1. Ti3Fe5RuSiGe2 (space group Cm): HSE06 hybrid DFT volume 11.9 Å³ per atom
2. ZnCd2HgTe4 (space group P-42m): Stillinger-Weber (force field) volume 32.4 Å³ per atom
3. Mg2Ga2Al3 (space group C2/m): DFT (PBEsol) volume 18.2 Å³ per atom
4. Ba3Sr3Mg2 (space group C2/m): PET-MAD-S 1.6 (machine-learned potential) volume 50.4 Å³ per atom
5. NbCoAl (space group Pnma): DFT (PBEsol) volume 14.1 Å³ per atom
6. KNaCuS2 (space group Cmc21): r2SCAN meta-GGA volume 22.0 Å³ per atom
7. In2Se (space group P21/m): DFT (PBEsol) volume 25.9 Å³ per atom
8. V14PdIr (space group Pm-3m): MACE-MPA-0 (machine-learned potential) volume 13.5 Å³ per atom
9. In2Ga3As4Sb (space group Imm2): DFT (PBEsol) volume 26.0 Å³ per atom
10. ZrSnO4 (space group Pmma): MACE-MPA-0 (machine-learned potential) volume 13.0 Å³ per atom
11. LaCO (space group C2/m): DFT (PBEsol) volume 16.8 Å³ per atom
12. Cd4AlGa3As4S4 (space group R3m): HSE06 hybrid DFT volume 24.0 Å³ per atom
13. Pd2NiAu3Sn6 (space group C2/m): MACE-MPA-0 (machine-learned potential) volume 21.6 Å³ per atom
14. RhPd (space group P-3m1): DFT (PBEsol) volume 14.1 Å³ per atom
15. spinel MgGa2O4 (space group Fd-3m): HSE06 hybrid DFT volume 10.4 Å³ per atom
16. tetragonal GeS2 (space group I-42d): r2SCAN meta-GGA volume 24.1 Å³ per atom [experimental value: volume = 22.88 Å³/atom (diffraction)]